Simulation summary

We ran r²SCAN on Ni3GeSe4 (Amm2) and found that its atomic volume is 19.7 Å3/atom.
We ran SevenNet-l3i5+D3(BJ) (machine-learned potential) on C4Cl3CoO4Ge (R3) (at 1.5 GPa) and found that its atomic volume is 16.8 Å3/atom.
When C6FI2N3O6 (C2) (-2% uniaxial strain along [001]) is calculated with PET-MAD-S 1.6+D3(BJ) (machine-learned potential), the atomic volume is 16.2 Å3/atom.
We ran rev-vdW-DF2 on SnMo2S2Se4 (P3m1) and found that its atomic volume is 21.1 Å3/atom.
We ran PBEsol on LaMnGe (P4/nmm) (-1% uniaxial strain along [001]) and found that its atomic volume is 20.4 Å3/atom.
We ran Stillinger-Weber (force field) on hexagonal diamond Si (P63/mmc) and found that its atomic volume is 20.0 Å3/atom. In the lab, Si (Fd-3m) shows a volume of 20.02 Å³/atom (diffraction).
We ran MACE-MPA-0 (machine-learned potential) on AgCu3Sn3 (I4mm) and found that its atomic volume is 19.2 Å3/atom.
We ran PBEsol on LaYAl2O6 (Imm2) and found that its atomic volume is 10.5 Å3/atom.
We ran SG4 on MgBe3SeTe3 (R3m) and found that its atomic volume is 23.0 Å3/atom.
When Mn2Rh3Ge (P-3m1) (at 6 GPa) is calculated with MACE-MPA-0 (machine-learned potential), the atomic volume is 13.7 Å3/atom.
We ran SevenNet-l3i5 (machine-learned potential) on Ti2RuNi2Si5 (I4mm) (I4mm order with 56% unlike pairs) (remark: doubtful: it relaxed to a cell whose proportions differ from the given one's by over 8%) and found that its atomic volume is 13.0 Å3/atom.
When KAlO2 (Pbca) (-0.8% biaxial strain in the (001) plane) is calculated with r²SCAN, the atomic volume is 14.1 Å3/atom. When unstrained KAlO2 (Pbca) is measured, the volume is 14.35 Å³/atom (300 K, diffraction).
We ran PET-OMAD-S (machine-learned potential) on Te (Pm-3m) (at 6 GPa) and found that its atomic volume is 28.3 Å3/atom. When Te (P3121) at ambient pressure is measured, the volume is 34.00 Å³/atom (diffraction).
We ran r²SCAN on MnGe4Te5 (I4) (remark: not the ground state) and found that its atomic volume is 26.7 Å3/atom.
We ran r²SCAN on Hg4Zn4SeSTe6 (P1) (+1.2% biaxial strain in the (001) plane) and found that its atomic volume is 30.4 Å3/atom.
When ZrNiGe (P4/nmm) (at 15 GPa) is calculated with PET-OMAD-S (machine-learned potential), the atomic volume is 14.2 Å3/atom.
When TeAsCl (C2/m) is calculated with HSE06+D3, the atomic volume is 27.0 Å3/atom.
We ran PBEsol on AgBiTe2 (I-42d) and found that its atomic volume is 37.0 Å3/atom. When AgBiTe2 (P-3m1) is measured, the volume is 29.89 Å³/atom (diffraction).
When MoW2Ge (Ama2) is calculated with PET-OMat-S (machine-learned potential), the atomic volume is 15.5 Å3/atom.
We ran PBEsol on AgCu3Al3 (R3m) and found that its atomic volume is 13.9 Å3/atom.
We ran rev-vdW-DF2 on TaMo3S7Te (P3m1) and found that its atomic volume is 19.0 Å3/atom.
When CoAl4Ni2Cu (P4mm) is calculated with PBEsol, the atomic volume is 11.9 Å3/atom.
When Pt2Si3 (P6_3/mmc) (+2% biaxial strain in the (10-10) plane) is calculated with r²SCAN, the atomic volume is 16.2 Å3/atom.
When Cu2HgSnTe4 (I-42m) (+1.5% biaxial strain in the (100) plane) is calculated with optPBE-vdW, the atomic volume is 32.2 Å3/atom.